compound & symmetry & case & method & remark & result & experiment \\
\hline
Mg$_{7}$La & No. 123 & -2% (001) biaxial strain & LDA & doubtful & density of states at the Fermi level 0.545 states/eV per atom & - \\
AlN & No. 187 & - & vdW-DF-C09 & without LO-TO splitting & maximum zone-center phonon frequency (no LO-TO splitting) 842 1/cm & AlN (F-43m): highest zone-centre phonon = 646 cm⁻¹ (film, infrared spectroscopic ellipsometry) \\
Si$_{4}$GeC$_{3}$ & No. 215 & -2% (110) biaxial strain & PBE & - & cell volume per atom 12.6 Å³ per atom & - \\
Pb$_{2}$ZrTiO$_{6}$ & No. 87 & - & r²SCAN+rVV10 & - & calculated bandgap 2.44 eV & - \\